Calculated properties

Pb3ZrSn2O9 (P-3m1) was studied in MACE-MPA-0 (machine-learned potential), where its wavenumber of the lowest-lying optical phonon at the Brillouin zone centre (negative if imaginary) equals -130.6 cm⁻¹. Within PBE, PdAuGe2 (Pmn21) is found to have an average volume per atom of 18.1 Å^3/atom. Within GW (G0W0 from PBE), Al3GaN4 (Pm-3m) is found to have a computed min. direct gap of 3.468 eV. When Al0.75Ga0.25N (alloy, wurtzite, P63mc) is measured, the band gap is 5.25 eV (film, 300 K, deep-UV photoluminescence). cubic CsPbBr3 (Pm-3m) was studied in PBE+D3, where its computed min. direct gap equals 1.779 eV. SiO2 (P6222) was studied in MACE-MPA-0 (machine-learned potential), where its average volume per atom equals 14.0 Å^3/atom. Experiment gives SiO2 (P6222) a volume of 13.23 Å³/atom (diffraction). demicheleite-(Cl) (BiSCl) (Pnma) (+3% biaxial strain in the (001) plane) was studied in PBE+D3(BJ), where its static k value equals 43.6. Within HSE06@PBE, a free-standing 2D crystal of In3GaSe3S (-0.75% biaxial strain in its plane) is found to have a conduction band minimum below the vacuum level of 3.91 eV. Within LDA, a free-standing 2D crystal of ScGeBiSe4 (remark: doubtful) is found to have a conduction band minimum below the vacuum level of 5.54 eV. PtNiGeSi (Pm) (-2% biaxial strain in the (010) plane) was studied in PET-OMat-S (machine-learned potential), where its average volume per atom equals 14.3 Å^3/atom. Within r2SCAN, OsRuB4 (Pmm2) (+2% biaxial strain in the (001) plane) is found to have a D(E) averaged from about 0.2 eV below to about 0.2 eV above EF of 0.193 states/eV per atom, a total energy per atom referenced to zero strain of 14.35 meV atom⁻¹ and a ⟨σ∥⟩ (tension positive) of 12.18 GPa. TiMoAlC (P-3m1) (at 2 GPa) was studied in PBE, where its computed bandgap energy equals 0.00 eV. Within LDA, Cs2O (R-3m) (-3% uniaxial strain along [1-100]) is found to have a computed min. direct gap of 0.868 eV. Measurements on unstrained Cs2O (R-3m) find a smallest direct gap of 2.2 eV (powder, 4.2 K, optical absorption). Within PBEsol, BaGe (Cmcm) (on the lattice of BaPb) is found to have a ⟨dNN⟩ of 3.206 angstrom and an average distance from the Ge site to its 2 nearest neighbors of 2.846 angstrom. LuF3 (P-3m1) (-3.6% uniaxial strain along [0001]) was studied in LDA, where its wavenumber of the lowest-lying optical phonon at the Brillouin zone centre (negative if imaginary) equals -41.64 cm⁻¹. KI (Cmcm) was studied in PET-MAD-S 1.6 (machine-learned potential), where its average volume per atom equals 41.5 Å^3/atom. Measurements on KI (Fm-3m) find a volume of 44.09 Å³/atom (diffraction). Hf3ZrS6Se2 (Pm) (+4.5% biaxial strain in the (001) plane) was studied in optB86b-vdW, where its computed bandgap energy equals 0.70 eV. Within rigid-ion Morse (force field), GeSi2O6 (C222) (-0.8% uniaxial strain along [001]) is found to have an average volume per atom of 14.9 Å^3/atom. Within PBE+U, Rb2Fe3O4 (C2/c) is found to have a formation energy per atom of -1.45 eV atom⁻¹. Fe6SnPb2Si3 (P3m1) was studied in PET-OMat-S (machine-learned potential) (remark: without LO-TO splitting), where its highest phonon wavenumber at q = 0 (without LO–TO splitting) equals 417 cm⁻¹. Within r2SCAN+rVV10+SOC, ordered Sn0.0625Ge0.0625Si0.875 (P-42m) (remark: doubtful: it includes the strain energy of another functional's geometry) is found to have a formation energy per atom of 0.04 eV atom⁻¹. Pt2IrNiSi4 (Pm) was studied in MACE-MPA-0 (machine-learned potential), where its bulk modulus equals 190 GPa. Within HSE06@PBE, ordered Hf0.75Zr0.25O2 (P-42m) is found to have a computed bandgap energy of 6.39 eV. Within rSCAN, CdMnTe2 (Cm) is found to have a largest atomic spin magnetic moment of 4.213 μB. Within PBE, NiCuAl2 (P4/mmm) (+1.5% biaxial strain in the (001) plane) is found to have an average volume per atom of 12.8 Å^3/atom.